First-principles data

Formula	Symmetry	System	measured	Method	Remark	Theoretical minimum direct band gap [eV]
LiSrBO3	P21/c	on the r2SCAN structure	-	QSGW	-	9.48
CuSO4	Pnma	-	-	B3LYP	-	3.68
antifluorite lithium selenide	Fm-3m	-	-	vdW-DF-cx	-	3.36
Cs2CdGe3S8	P2_12_12_1	-	band gap 3.38 eV (orthorhombic)	PBE0	-	4.31
orthorhombic perovskite neodymium scandate	-	at the r2SCAN geometry	NdScO3 (Pnma): band gap 5.52 eV (film, ellipsometry)	an optimally tuned hybrid	4f levels left out	6.75
NbI5 (niobium pentaiodide)	P-1	-	-	HSE06+D3	-	1.32
Rb4Ge(P2Se6)2	Pca21	-	-	optB86b-vdW	-	1.20
tetragonal Ru2Ge3	-	-	band gap 0.34 eV (tetragonal (high-temperature), high-temperature phase, from resistivity, resistivity vs temperature)	AM05	-	0.32